Computed values

crystal; symmetry; method; mean atomic volume [Å^3/atom]; observed
Ti15SiO32; No. 1; r2SCAN; 9.6; -
La2ZrSe5; No. 62; r²SCAN+rVV10; 24.8; -
Mg2Cd3Se5; I-4m2; HSE06; 27.9; -
copper barium tin selenide; No. 40; HSE06+D3; 25.1; volume 26.37 Å³/atom (298 K, diffraction)
Sc2CoP; Amm2; r2SCAN; 16.7; -
BaZnBe2O4; No. 190; HSE06; 12.0; -
La7Cu16FeO32; No. 5; HSE06; 11.7; -
PrY7Pd40Sn8; No. 139; r2SCAN; 18.1; -